| compound | space group | case | functional | average volume per atom [Å3/atom] | observed |
|---|---|---|---|---|---|
| arsenic triiodide (AsI3) | R-3 | - | PET-MAD-S 1.6+D3(BJ) (machine-learned potential) | 38 | volume = 40.19 Å³/atom (diffraction) |
| SrCu3AuSb2 | R3m | - | MACE-MPA-0 (machine-learned potential) | 21 | - |
| SSeSn | P3m1 | -0.8% biaxial strain in the (0001) plane | SevenNet-0+D3(BJ) (machine-learned potential) | 23 | - |
| HfNbO6Pb2 | P4/mmm | - | r²SCAN | 14 | - |
| Al12Ti | Im-3 | - | SevenNet-0 (machine-learned potential) | 17 | - |
| CuIr | P-6m2 | -0.75% uniaxial strain along [1-100] | PET-MAD-S 1.6 (machine-learned potential) | 13 | - |
| WPCl | P-6m2 | - | PBE+D3(BJ) | 17 | - |
| AlAsB5N5 | Cm | - | PET-OMat-S+D3(BJ) (machine-learned potential) | 12 | - |